DFT results

HSEsol predicts that trigonal ordered Mg0.25Cd0.75Se0.25Te0.75 (P3m1) (-3.6% biaxial strain in the (0001) plane) has a calculated minimum direct energy gap of 1.177 eV and a median ħω of optical transitions of 5.379 eV.
SCAN0 predicts that orthorhombic ordered Hf0.5Zr0.5O2 (Cmmm) (+2.25% shear strain between [100] and [001]) has a calculated minimum direct energy gap of 6.407 eV.
LC-ωPBE gives trigonal BaVAsO6 (P312) a calculated minimum direct energy gap of 8.325 eV.
Experiment gives unstrained ZrO2 (monoclinic, P21/c) a smallest direct gap of 5.3 eV (electron energy loss spectroscopy). DFT-r2SCAN gives orthorhombic-I zirconium(IV) oxide (Pbca) (+4.5% shear strain between [010] and [001]) a calculated minimum direct energy gap of 4.360 eV.
DFT-r2SCAN gives monoclinic ordered Sn0.5Ge0.5Se0.25S0.25Te0.5 (Pm) (at 2 GPa) a calculated minimum direct energy gap of 0.310 eV.
SCAN gives rhombohedral lead tin magnesium telluride Pb2SnMgTe4 (R-3m) a calculated minimum direct energy gap of 0.709 eV.
HSE12 predicts that monoclinic CdClI (P2_1/m) (+3.6% uniaxial strain along [001], other dimensions held) has a calculated minimum direct energy gap of 3.694 eV.
DFT-HSE06 gives orthorhombic Cs2ZnClI3 (Immm) a calculated minimum direct energy gap of 2.978 eV and a directionally averaged hole effective mass (harmonic mean) of 3.993 m_0.
MN15 predicts that cubic calcium lanthanum oxide CaLa2O4 (Fd-3m) (on the lattice of CaLu2O4) has a calculated minimum direct energy gap of 6.606 eV.
evGW@r2SCAN gives monoclinic yttrium scandium copper telluride YScCu2Te4 (P2/m) a calculated minimum direct energy gap of 1.601 eV and a median ħω of optical transitions of 4.385 eV.
DFT-HSE06 predicts that monoclinic Ag2ZnSiO4 (Pc) (-0.8% biaxial strain in the (001) plane) has a calculated minimum direct energy gap of 2.372 eV.
DFT-HSE06 predicts that rhombohedral beryllium mercury zinc telluride Be3HgZn3Te7 (R3m) has a calculated minimum direct energy gap of 1.829 eV.
In experiments on SnBr2 (Pnma), the band gap is 3.5 eV (single crystal, 300 K, optical absorption). GW (G0W0 from r2SCAN) gives trigonal SnBr2 (tin dibromide) (P-3m1) a calculated minimum direct energy gap of 3.134 eV.
In the lab, unstrained SiC (3C, F-43m) shows a smallest direct gap of 6.0 eV (298 K). GFN1-xTB (tight binding) gives 21H-carborundum (+3% biaxial strain in the (0001) plane) a calculated minimum direct energy gap of 2.745 eV.
HSE12 predicts that PbMgZn2Te4 (P3m1) has a calculated minimum direct energy gap of 2.251 eV, a directionally averaged hole effective mass (harmonic mean) of 0.540 m_0 and a median ħω of optical transitions of 4.953 eV.
DFT-HSE06 predicts that cubic ordered Zr0.75Ti0.25Se2 (P-43m) has a calculated minimum direct energy gap of 1.068 eV.